DFT results

Compound; Space group; Case; Method; Remark; Enthalpy of formation [eV atom⁻¹]; expt.
manganese ditelluride; C2/m, No. 12; -; DFT-HSE06; doubtful: it includes the strain energy of another functional's geometry; -0.3; MnTe2 (Pa-3): formation enthalpy = -125 kJ/mol (at 298 K, from electromotive forces at 300–450 K)
Ag2Ga2MgY2; P1, No. 1; P1 order; DFT-PBEsol; -; -0.4; -
GeSn4Te5; I4/mmm, No. 139; -; DFT-r2SCAN; -; -0.2; -
α-Bi2O5Se; Aem2, No. 39; -; HSE06+D3(BJ); -; -1.1; formation enthalpy = -884.5 kJ/mol (298.15 K, determinations scatter widely, none recommended, decomposition vapour pressure)
GeSn8C; R3m; -; WC; doubtful: it includes the strain energy of another functional's geometry; 0.4; -
HgPb4Te5; I4/mmm, No. 139; -; TM; doubtful: it includes the strain energy of another functional's geometry; -0.3; -
Co2Ga4NiY; R-3m, No. 166; -; DFT-r2SCAN; -; -0.4; -
BiCuLi2S4; Pc, No. 7; -; DFT-PBEsol; -; -0.6; -